First-principles data

magnesium nitrate (space group No. 205) by DFT (PBEsol) -> compression modulus 39 GPa
RbIn₂Te₄ (space group No. 2) by r2SCAN+rVV10 -> compression modulus 13 GPa
Rh₅AgSn₂ (space group No. 123) by r2SCAN meta-GGA -> compression modulus 195 GPa
Mo₇C₆ (space group No. 44) by DFT (PBEsol) -> compression modulus 349 GPa
ScZr₃Fe₂Al₆ (space group No. 160) by r2SCAN meta-GGA -> compression modulus 116 GPa
Ba₇EuZr₂Ti₆O₂₄ (space group No. 160) by r2SCAN meta-GGA -> compression modulus 136 GPa
V₄RuPt₇ (space group No. 35) by DFT-LDA -> compression modulus 297 GPa
ordered CaSe₀.₇₅S₀.₂₅ (space group No. 221) by r2SCAN+rVV10 -> compression modulus 56 GPa
Sc4Se3SCl4 (space group P2/c) by r2SCAN+D4 -> compression modulus 29 GPa
La₇YZr₆N₁₄ (space group No. 148) by r2SCAN meta-GGA -> compression modulus 182 GPa
osmium disilicide (space group No. 64) by r2SCAN meta-GGA -> compression modulus 221 GPa
MoSiO₅ (space group No. 13) by r2SCAN+U+rVV10 -> compression modulus 54 GPa
ScTi₅N₄ (space group No. 12) by r2SCAN meta-GGA -> compression modulus 196 GPa
Mg₂Ta₂Mo₃Si₂N₁₀ (space group No. 12) by r2SCAN meta-GGA -> compression modulus 140 GPa
NbRuGe (space group No. 62) by r2SCAN meta-GGA -> compression modulus 219 GPa
VRh4Zn5 (space group Cmmm) by r2SCAN meta-GGA -> compression modulus 178 GPa
CsSc₃Zr₄N₈ (space group No. 156) by r2SCAN meta-GGA -> compression modulus 178 GPa
CoGa₂ (space group No. 123) by r2SCAN+rVV10 -> compression modulus 140 GPa
ordered Ga₀.₇₅Al₀.₂₅Sb₀.₂₅As₀.₇₅ (space group No. 156) by r2SCAN+rVV10 -> compression modulus 69 GPa
Mg10Ni3Pt27 (space group I4/m) by r2SCAN meta-GGA -> compression modulus 198 GPa
tetragonal Mo2B (space group I4/mcm) by r2SCAN meta-GGA -> compression modulus 305 GPa [experiment: bulk modulus 310 GPa (powder, XRD in a diamond anvil cell to 40 GPa)]
SrScSb (space group No. 129) by r2SCAN+rVV10 -> compression modulus 48 GPa
LaBiO2Se (space group I41/amd) by r2SCAN meta-GGA -> compression modulus 79 GPa
Y₃Ni₈Ge₈ (space group No. 123) by r2SCAN meta-GGA -> compression modulus 133 GPa